TlGaS2 (space group P-6m2) by PBE+D3(BJ) → formation energy per atom -0.43 eV/atom
Hg$_{3}$Pb$_{2}$SeTe$_{4}$ (space group Imm2, #44) by DFT (PBEsol) → formation energy per atom -0.14 eV/atom
sodium cadmium bromide Na$_{6}$CdBr$_{8}$ (space group Fm$\bar{3}$m, #225) by DFT (PBEsol) → formation energy per atom -1.54 eV/atom
Be3La2P4 (space group P-6m2) by PBE+D3 → formation energy per atom -0.59 eV/atom
19H-silicon carbide by DFT (PBE) (remark: doubtful: it includes the strain energy of another functional's geometry) → formation energy per atom -0.27 eV/atom [measured: SiC (3C, F-43m): formation enthalpy -62.7 kJ/mol (298 K)]
ordered In$_{0.5}$Ga$_{0.5}$Se, two-dimensional crystal by MS2 → formation energy per atom -0.53 eV/atom
vanadium platinum selenide VPt$_{2}$Se$_{6}$ (space group P$\bar{3}$m1, #164) by rev-vdW-DF2 → formation energy per atom -0.45 eV/atom
cubic perovskite yttrium orthoaluminate (space group Pm$\bar{3}$m, #221) by DFT (r2SCAN) → formation energy per atom -3.53 eV/atom [measured: YAlO3 (perovskite, Pnma): formation enthalpy -1813.4 kJ/mol (298 K)]
Na-Zn-Ga compound NaZn$_{2}$Ga$_{2}$ (space group I4/mmm, #139) by DFT (LDA) → formation energy per atom -0.06 eV/atom
ordered In$_{0.5}$Al$_{0.5}$P (space group Cm, #8) by DFT (PBEsol) → formation energy per atom -0.38 eV/atom
Ni-Ru compound NiRu (space group P4/mmm, #123) by DFT (PBE) → formation energy per atom 0.16 eV/atom
AgAuO (space group Cmme) by DFT (PBE) (remark: doubtful: it includes the strain energy of another functional's geometry) → formation energy per atom 0.02 eV/atom
scandium(III) selenide (space group R$\bar{3}$m, #166) by DFT (LDA) → formation energy per atom -1.73 eV/atom
B2 rubidium iodide by DFT (r2SCAN) → formation energy per atom -1.84 eV/atom [measured: RbI (Fm-3m): formation enthalpy -1.7 eV/atom (298 K, thermochemical table)]
GeSi$_{3}$C$_{3}$Sn (space group Pm, #6) by DFT (PBEsol) → formation energy per atom 0.44 eV/atom
indium antimonide In$_{3}$Sb (space group Pmm2, #25) by DFT (r2SCAN) (remark: doubtful: it includes the strain energy of another functional's geometry) → formation energy per atom 0.07 eV/atom